compound & symmetry & theory & result & measured \\
\hline
C10H6N4O4 & Fmmm & PET-MAD-S 1.6+D3(BJ) (machine-learned potential) & volume 10 Å³ per atom & volume = 9.86 Å³/atom (293 K, diffraction) \\
MoW3Te8 & Imm2 & PBE0 & theoretical smallest direct gap 2.003 eV & - \\
CsNiIrCl6 & P312 & SevenNet-l3i5+D3(BJ) (machine-learned potential) & shear modulus (Hill average) 8.97 GPa; Young's modulus (Hill average) 23.93 GPa; elastic constant C11 44.87 GPa; elastic constant C12 17.52 GPa; elastic constant C13 16.19 GPa; elastic constant C33 30.98 GPa & - \\
indium selenide bromide & P3m1 & HSE06+D3 & theoretical smallest direct gap 2.653 eV; median energy of the optical transitions 6.677 eV & - \\